Simulation summary

[HSE] monoclinic Br4MgSn (space group C2/m): theoretical direct band gap = 3.51 eV
[HSEsol] trigonal Li4PbS4Sn (space group P3m1): theoretical direct band gap = 1.45 eV, calculated density = 4.17 g/cm3, E_compound − E_competing phases = 43 meV atom⁻¹
[r2SCANh] cubic CdLu2O4 (space group Fd-3m): theoretical direct band gap = 3.51 eV, calculated density = 8.57 g/cm3, E_compound − E_competing phases = 50 meV atom⁻¹
[r²SCAN] cubic Cs2F6FeTl (space group Fm-3m): theoretical direct band gap = 2.19 eV
[HSE] cubic BaBeO2 (space group Fd-3m): theoretical direct band gap = 4.08 eV, calculated density = 5.86 g/cm3, E_compound − E_competing phases = 322 meV atom⁻¹
[r2SCAN+rVV10] BeTiN2 (space group P3m1): theoretical direct band gap = 2.13 eV
[HSE] hexagonal Br6SnTh (space group P-6): theoretical direct band gap = 3.75 eV
[HSE] half-Heusler GeHfPt: theoretical direct band gap = 1.98 eV
[HSE] tetragonal AgCsO (space group I4/mmm): theoretical direct band gap = 2.75 eV
[r2SCAN+U] CoCrF5 (space group C2/c): theoretical direct band gap = 3.57 eV
[HSE] AgAuBr3Cl (space group Cc): theoretical direct band gap = 1.78 eV
[HSE] Ac2NCl3 (space group Ibam): theoretical direct band gap = 4.33 eV
[HSE] orthorhombic RhSbSe3 (space group Pnma): theoretical direct band gap = 1.32 eV
[HSE] KNaAu2O4 (space group Pmmm): theoretical direct band gap = 3.39 eV
[r2SCAN+U+rVV10] Rb3CrF6 (space group Fm-3m): theoretical direct band gap = 4.32 eV
[r2SCAN+rVV10] monoclinic BeCl6CuTl2 (space group P21/m): theoretical direct band gap = 1.15 eV
[HSE] cubic HfOSe (space group P213): theoretical direct band gap = 4.18 eV
[HSE] tetragonal B4CS4 (space group I-4): theoretical direct band gap = 3.50 eV
[HSE] monoclinic BLuMoO6 (space group P21): theoretical direct band gap = 4.44 eV
[HSE] zircon-type tantalum borate: theoretical direct band gap = 5.34 eV
[HSE] trigonal BBrO3Pb2 (space group P321): theoretical direct band gap = 4.40 eV, calculated density = 6.18 g/cm3, E_compound − E_competing phases = -36 meV atom⁻¹ [measured: band gap 3.33 eV (UV absorption edge)]
[HSE] orthorhombic AlFe3O6 (space group Pna21): theoretical direct band gap = 3.53 eV, calculated density = 4.75 g/cm3
[HSE] CsGeH3 (space group P21/m): theoretical direct band gap = 3.37 eV
[r2SCAN+rVV10] orthorhombic potassium sulfate (space group Pnma): theoretical direct band gap = 6.37 eV
[r2SCAN+D4] BiBr3 (space group Pnma): theoretical direct band gap = 3.14 eV
[r2SCANh] LiAlSe2 (space group Pna21): theoretical direct band gap = 4.40 eV, calculated density = 3.43 g/cm3, E_compound − E_competing phases = -103 meV atom⁻¹ [measured: band gap 3.6 eV (powder, optical band gap)]
[HSE] rhombohedral BrIZr (space group R3m): theoretical direct band gap = 1.75 eV
[r2SCAN+rVV10] monoclinic SeTe2 (space group C2): theoretical direct band gap = 0.59 eV
[HSE] rhombohedral AlCa2O6V (space group R-3): theoretical direct band gap = 2.93 eV
[HSE] monoclinic tin(IV) bromide (space group P21/c): theoretical direct band gap = 3.65 eV
[HSE] CdAu2O2 (space group I41/amd): theoretical direct band gap = 0.90 eV
[r²SCAN] orthorhombic BiFePbSe4 (space group Imm2): theoretical direct band gap = 0.94 eV